Calculated properties

According to HSE06, hexagonal LuTlTe₂ in P6₃/mmc, No. 194 (cell parameters taken from CsLuTe₂) has a bulk modulus K of 17 GPa.
At the rigid-ion Morse (force field) level, monoclinic Mg₂GeSiO₆ in Cc, No. 9 shows a bulk modulus K of 77 GPa.
According to PET-OMat-S (machine-learned potential), tetragonal Sn₃Au₂In₂ in I4/mmm, No. 139 has a bulk modulus K of 49 GPa.
At the PBEsol level, rhombohedral B₂PSb in R3m, No. 160 shows a bulk modulus K of 129 GPa.
At the PET-MAD-S 1.6 (machine-learned potential) level, CdHg3ZnSe5 in Imm2 shows a bulk modulus K of 49 GPa.
At the PET-OMat-S (machine-learned potential) level, Zr2CoAs2 in P63/mmc shows a bulk modulus K of 127 GPa.
At the PBEsol level, trigonal PtAgRbF₆ in P312, No. 149 shows a bulk modulus K of 24 GPa.
According to r2SCAN, hexagonal Hf₂CAs in P6₃/mmc, No. 194 (cell parameters taken from Hf₂CSb) has a bulk modulus K of 106 GPa.
According to r2SCAN+D3(BJ), trigonal AlGaIn₂Sb₄ in P3m1, No. 156 has a bulk modulus K of 50 GPa.
At the PET-OMat-S (machine-learned potential) level, BaZrO3 in R-3 shows a bulk modulus K of 96 GPa.
At the PET-OMat-S (machine-learned potential) level, Ti2MnIr2PdIn2 in P-4m2 shows a bulk modulus K of 170 GPa.
According to LDA, hexagonal ordered Li₃As₀.₅P₀.₅ in P6̄m2, No. 187 has a bulk modulus K of 42 GPa.
According to MACE-MPA-0 (machine-learned potential), tetragonal Al₄In₂YGd in P4/mmm, No. 123 has a bulk modulus K of 63 GPa.
According to PET-OMat-S (machine-learned potential), Mn2FeGaN in P4/mmm (remark: doubtful: it relaxed to a cell whose proportions differ from the given one's by over 8%) has a bulk modulus K of 114 GPa.
At the MACE-MPA-0 (machine-learned potential) level, monoclinic ZrGeO₄ in P2₁/c, No. 14 shows a bulk modulus K of 184 GPa. As measured, ZrGeO4 (I41/a) has a bulk modulus of 238 GPa (high-pressure angle-dispersive powder X-ray diffraction).
At the PBEsol level, tetragonal CoPt₂Mn in I4/mmm, No. 139 (remark: not the ground state) shows a bulk modulus K of 202 GPa.
At the PET-OMat-S (machine-learned potential) level, trigonal Lu₂C in P3̄m1, No. 164 (cell parameters taken from Sc₂C) shows a bulk modulus K of 114 GPa.
At the PBEsol level, Ta2PtNiCu2Al2 in P-4m2 shows a bulk modulus K of 198 GPa.
At the MACE-MPA-0 (machine-learned potential) level, Ta5Cr2 in C2/m shows a bulk modulus K of 232 GPa.
At the HSE06 level, tetragonal Al₄CoRh₂ in P4/mmm, No. 123 shows a bulk modulus K of 172 GPa.
At the PBEsol level, cubic SnNiLuLi in F4̄3m, No. 216 shows a bulk modulus K of 95 GPa.
At the PBEsol level, tetragonal Ag₂LiSbSe₄ in P4̄2m, No. 111 shows a bulk modulus K of 10 GPa.
At the PBEsol level, tetragonal Ru₄WV₅ in P4/mmm, No. 123 shows a bulk modulus K of 273 GPa.
At the PBEsol level, Mg5HgS4Te2 in P3m1 shows a bulk modulus K of 48 GPa.
According to HSE06, cubic Ir₃Fe in Pm3̄m, No. 221 (remark: not the ground state; doubtful) has a bulk modulus K of 361 GPa.
At the PBEsol level, tetragonal InNiMg₅ in P4/mmm, No. 123 shows a bulk modulus K of 51 GPa.
According to r2SCAN, tetragonal Ga₂Y in I4₁/amd, No. 141 has a bulk modulus K of 84 GPa.
At the PET-OMat-S (machine-learned potential) level, orthorhombic Cu₂Mn in Immm, No. 71 (remark: doubtful: it relaxed to a cell whose proportions differ from the given one's by over 8%) shows a bulk modulus K of 126 GPa.
According to MACE-MPA-0 (machine-learned potential), cubic NiLaLiSi in F4̄3m, No. 216 (remark: doubtful: the cell is unstable against strain in DFT) has a bulk modulus K of 88 GPa.
At the MACE-MPA-0+D3(BJ) (machine-learned potential) level, cubic Y₂CaO₄ in Fd3̄m, No. 227 (cell parameters taken from CaLa₂O₄) shows a bulk modulus K of 53 GPa.
At the PBEsol level, monoclinic Th₂NAsO in Cm, No. 8 shows a bulk modulus K of 137 GPa.
At the PBEsol level, SrIn2S4 in I422 shows a bulk modulus K of 35 GPa.